Simulation summary

We ran DFT (PBEsol) on monoclinic Se4 Ta1 Zr1 [#10] (constrained to the TaPtSe4 lattice) and found that its density of states N(E) averaged over approximately E_F ± 0.2 eV is 0.391 states/eV per atom.

We ran r2SCAN meta-GGA on orthorhombic Au1 Sb2 Sn2 [#41] ((001) biaxial strain, ε = +2%) (remark: doubtful: it relaxed to a cell whose proportions differ from the given one's by over 8%) and found that its mean atomic volume is 27.9 Å³ per atom.

We ran DFT-LDA on ScInN2 [P4/mmm] (-1% uniaxial strain along [001]) and found that its average lateral strain is 0.281 %.

When orthorhombic Al3 Ga3 N1 P5 [#25] is calculated with GFN1-xTB (tight binding), the B_0 is 72 GPa.

We ran MACE-MPA-0 (machine-learned potential) on cubic indium(III) phosphide [#216] and found that its mean atomic volume is 26.7 Å³ per atom. When it is measured, the volume is 25.27 Å³/atom (diffraction).

When hexagonal ordered Ta0.5Nb0.5N [#187] (external pressure of 12 GPa) is calculated with vdW-DF-C09, the Fermi-level density of states is 0.177 states/eV per atom and the Fermi-surface average of v_F is 4.792 10⁵ m/s.

When rhombohedral Pt1 S8 Sn3 [#166] (+1.6% biaxial strain parallel to (0001), zero out-of-plane strain) is calculated with DFT (PBEsol), the strain energy is 3.254 meV/atom and the mean in-plane stress σ_∥ (positive = tensile) is 1.488 GPa.

We ran WC on Cs2AgAsBr6 [P4/mmm] and found that its density of states N(E) averaged over approximately E_F ± 0.2 eV is 0.134 states/eV per atom.

When rammelsbergite (nickel diarsenide) [#58] is calculated with PET-OMat-S (machine-learned potential), the E_f is -0.26 eV per atom.

We ran vdW-DF-cx on hexagonal ordered In0.5Ga0.5S [#186] and found that its B_0 is 34 GPa.

We ran DFT-LDA on Co [Fd-3m] and found that its mean atomic volume is 10.5 Å³ per atom. Measurements on Co (Fm-3m) find a volume of 11.17 Å³/atom (diffraction).

When a sheet of TiNI (+4% uniaxial strain along a shortest lattice vector) is calculated with DFT (PBEsol), the a-axis length is 3.633 angstrom, the unit-cell parameter b is 3.894 angstrom, the mean NN distance is 2.268 angstrom, the z_max − z_min of the atomic positions is 5.684 angstrom, the minimum distance from N to its nearest neighbors is 1.988 angstrom and the longest N–neighbour distance in the first coordination sphere is 2.049 angstrom.